TPSS predicts that Pb2NbSnO6 in I4/m (on the lattice of Ba2NbSnO6) has a theoretical VBM–CBM gap of 0.00 eV. DFT (LDA) predicts that beta-GaSe (initially P63/mmc) has a theoretical VBM–CBM gap of 0.82 eV. As measured, it has a band gap of 2.0 eV. HSE06@PBE predicts that Sn3ZnO4 in P4mm has a theoretical VBM–CBM gap of 1.81 eV. HSEsol predicts that ordered Hf0.5Zr0.5S2 in P-3m1 ((0001) biaxial strain, ε = +0.8%) has a theoretical VBM–CBM gap of 1.47 eV.